Simulation summary

Compound	Space group	System	Method	Volume [Å³ per atom]	observed
4H-barium ruthenate	-	+1.5% biaxial strain in the (0001) plane	PET-OMAD-S (machine-learned potential)	13.5	unstrained BaRuO3 (R-3m): volume = 13.78 Å³/atom (diffraction)
LaPd5	P6/mmm, No. 191	-	RPBE	19.3	volume = 17.97 Å³/atom (diffraction)
sodium selenate (Na2SeO4)	Fddd, No. 70	-	DFT (LDA)	13.2	volume = 13.94 Å³/atom (diffraction)
Hf3ZrSe8	P2/m	-	PET-MAD-S 1.6+D3(BJ) (machine-learned potential)	25.2	-
MnFe2Pd3Ni6	Pmm2, No. 25	-	DFT-r2SCAN	12.2	-
3C-aluminum nitride	-	-	DFT-PBE	10.7	AlN (P63mc): volume = 10.43 Å³/atom (diffraction)
VRuN	I-4m2, No. 119	-	MACE-MPA-0 (machine-learned potential)	10.8	-
defect chalcopyrite zinc gallium selenide	-	+2% biaxial strain in the (001) plane	DFT-PBE	25.6	-
ordered Sc0.8In0.2N	Immm, No. 71	-	DFT-PBE	11.7	-
Nb5N6	P63/mcm	+3% biaxial strain in the (11-20) plane	DFT (LDA)	11.2	unstrained Nb5N6 (P63/mcm): volume = 11.02 Å³/atom (diffraction)
LaPbAlTiO6	F-43m, No. 216	+3% uniaxial strain along [001]	MACE-MPA-0+D3(BJ) (machine-learned potential)	11.7	-
wurtzite magnesium telluride	P63mc, No. 186	+0.5% biaxial strain in the (0001) plane	DFT-PBE	34.7	unstrained MgTe (P63mc): volume = 32.42 Å³/atom (diffraction)